Computed values

We ran r²SCAN on Ti6GaGe in #187 and found that its ΔEf is -0.40 eV atom⁻¹.
We ran r²SCAN on LuCoO3 perovskite and found that its ΔEf is -2.59 eV atom⁻¹.
As measured, GeS2 (P21/c) has a formation enthalpy of -125 kJ/mol (at 298 K, by fluorine bomb calorimetry). When β-GeS2 in #14 is calculated with r2SCAN+rVV10, the ΔEf is -0.39 eV atom⁻¹.
When Sc4Mg3Cu in #123 is calculated with LDA, the ΔEf is -0.08 eV atom⁻¹.
We ran r2SCANh on In17GaAl18P36 in #6 and found that its ΔEf is -0.58 eV atom⁻¹.
We ran r2SCAN+rVV10 on ScSn3 in #221 and found that its ΔEf is -0.26 eV atom⁻¹.
When CaCu3V4O12 in #148 is calculated with r2SCAN+U, the ΔEf is -2.11 eV atom⁻¹.
We ran r2SCAN+rVV10 on Tl2TiO3 in #62 and found that its ΔEf is -2.09 eV atom⁻¹.
When RbErHgTe3 in Cmcm is calculated with HSE06+D3, the ΔEf is -1.14 eV atom⁻¹.
When Ba5La3Ga4O16 in #1 is calculated with r2SCAN+rVV10, the ΔEf is -2.90 eV atom⁻¹.
We ran r2SCAN+U on Cr4Sn3Ge(PO4)8 in #8 and found that its ΔEf is -2.24 eV atom⁻¹.
When V3CS in #63 (no spin) is calculated with r²SCAN, the ΔEf is -0.70 eV atom⁻¹.